DFT results

Calculations on Mo4S7Se in No. 160 (lattice fixed to that of Sn4S7Se) with GGA-PBEsol yield a density of states N(E) averaged over approximately E_F ± 0.4 eV of 0.524 states/eV per atom, a spin polarization ratio near the Fermi energy of 24.63 % and a maximum local spin moment of 1.350 μ_B. Calculations on Ge4HfSi4Ti2Zr in No. 21 (-0.75% uniaxial deformation along [010]) with DFT-LDA yield a density of states N(E) averaged over approximately E_F ± 0.4 eV of 0.362 states/eV per atom. With GGA-PBEsol, we obtain for Co6MgSi6 in No. 191 (lattice fixed to that of MgCo6Ge6) a density of states N(E) averaged over approximately E_F ± 0.4 eV of 0.646 states/eV per atom. Calculations on Ba2LaCu3O7 in Pmmm (-3% uniaxial strain along [001]) with optB88-vdW (remark: doubtful) yield a density of states N(E) averaged over approximately E_F ± 0.4 eV of 0.397 states/eV per atom. With GGA-PBE, we obtain for CoPtSi4 in No. 166 (lattice fixed to that of CoNiSi4) a density of states N(E) averaged over approximately E_F ± 0.4 eV of 0.174 states/eV per atom. With WC, we obtain for YMn6Sn6 (Y166) in No. 191 (-1.2% uniaxial deformation along [0001]) a density of states N(E) averaged over approximately E_F ± 0.4 eV of 0.590 states/eV per atom, a spin polarization ratio near the Fermi energy of -15.18 % and a maximum local spin moment of 2.320 μ_B. As measured, unstrained YMn6Sn6 (P6/mmm) has an ordered moment of 1.95 μB (single crystal, for Mn, 1.5 K, single-crystal neutron diffraction). With r²SCAN, we obtain for Fe3GeZr2 in No. 194 (FM) a density of states N(E) averaged over approximately E_F ± 0.4 eV of 0.486 states/eV per atom, a spin polarization ratio near the Fermi energy of 0.19 % and a maximum local spin moment of 2.223 μ_B. With DFT-LDA, we obtain for HgMgTe2 in No. 74 a density of states N(E) averaged over approximately E_F ± 0.4 eV of 0.355 states/eV per atom. With GGA-PBE, we obtain for Al2Hf2MnMo in No. 38 (+2% (010) biaxial strain, out-of-plane dimension fixed) a density of states N(E) averaged over approximately E_F ± 0.4 eV of 0.855 states/eV per atom, a spin polarization ratio near the Fermi energy of -3.45 %, a maximum local spin moment of 2.697 μ_B, a strain energy of 13.10 meV/atom and an average in-plane stress (σ_xx + σ_yy)/2 (tensile > 0) of 6.016 GPa. With GGA-PBE, we obtain for BFeMo in No. 69 (biaxial ε_∥ = +2%, (001) plane) a density of states N(E) averaged over approximately E_F ± 0.4 eV of 0.681 states/eV per atom, a maximum local spin moment of 2.084 μ_B, a strain energy of 10.67 meV/atom and an average in-plane stress (σ_xx + σ_yy)/2 (tensile > 0) of 7.654 GPa. Calculations on SSb4Se in No. 156 with rev-vdW-DF2 (remark: doubtful) yield a density of states N(E) averaged over approximately E_F ± 0.4 eV of 0.458 states/eV per atom. With GGA-PBE, we obtain for Al7Co3Ti6 in No. 25 (P = 10 GPa) a density of states N(E) averaged over approximately E_F ± 0.4 eV of 0.872 states/eV per atom and a maximum local spin moment of 0.000 μ_B. Calculations on CoO2Zn in No. 8 (biaxial ε_∥ = -1.5%, (001) plane) with GGA-PBEsol yield a density of states N(E) averaged over approximately E_F ± 0.4 eV of 0.366 states/eV per atom, a maximum local spin moment of 2.244 μ_B, a strain energy of 3.694 meV/atom and an average in-plane stress (σ_xx + σ_yy)/2 (tensile > 0) of -3.271 GPa. With DFT-LDA, we obtain for Re4Se5S3 in Cm a density of states N(E) averaged over approximately E_F ± 0.4 eV of 0.514 states/eV per atom. With GGA-PBEsol, we obtain for FeGeSi in No. 65 (-3% (001) biaxial strain, out-of-plane dimension fixed) a density of states N(E) averaged over approximately E_F ± 0.4 eV of 0.480 states/eV per atom, a spin polarization ratio near the Fermi energy of -28.63 %, a maximum local spin moment of 1.001 μ_B and an average in-plane stress (σ_xx + σ_yy)/2 (tensile > 0) of -15.37 GPa. Calculations on CuInO in No. 15 (P = 4 GPa) with PBE+U yield a density of states N(E) averaged over approximately E_F ± 0.4 eV of 0.173 states/eV per atom. Calculations on Nb3ReS4Se4 in P3m1 (+2% biaxial strain in the (0001) plane, other dimensions held) with rev-vdW-DF2 yield a density of states N(E) averaged over approximately E_F ± 0.4 eV of 0.663 states/eV per atom. With PBE+SOC, we obtain for Sn in Pm-3m a density of states N(E) averaged over approximately E_F ± 0.4 eV of 0.530 states/eV per atom. With optB86b-vdW, we obtain for HfV4S5Se5 in P3m1 a density of states N(E) averaged over approximately E_F ± 0.4 eV of 0.677 states/eV per atom, a spin polarization ratio near the Fermi energy of 8.97 % and a maximum local spin moment of 0.771 μ_B. With GGA-PBE, we obtain for orthorhombic NiGe in Pnma a density of states N(E) averaged over approximately E_F ± 0.4 eV of 0.312 states/eV per atom. With rev-vdW-DF2, we obtain for CuFeSeTe in No. 25 (biaxial ε_∥ = +1.6%, (001) plane) a density of states N(E) averaged over approximately E_F ± 0.4 eV of 0.407 states/eV per atom, a maximum local spin moment of 2.878 μ_B, a strain energy of 2.070 meV/atom and an average in-plane stress (σ_xx + σ_yy)/2 (tensile > 0) of 1.075 GPa. With PBE+D3(BJ), we obtain for Mo3ReS8 in No. 44 (-1.5% (010) biaxial strain, out-of-plane dimension fixed) a density of states N(E) averaged over approximately E_F ± 0.4 eV of 0.231 states/eV per atom, a strain energy of 6.148 meV/atom and an average in-plane stress (σ_xx + σ_yy)/2 (tensile > 0) of -3.781 GPa. With GGA-PBEsol, we obtain for CrNbO10Se2 in No. 75 a density of states N(E) averaged over approximately E_F ± 0.4 eV of 0.268 states/eV per atom, a spin polarization ratio near the Fermi energy of 17.19 % and a maximum local spin moment of 1.719 μ_B. Calculations on S2Te2WZr in No. 6 (+2.4% uniaxial deformation along [010]) with optB88-vdW yield a density of states N(E) averaged over approximately E_F ± 0.4 eV of 0.331 states/eV per atom.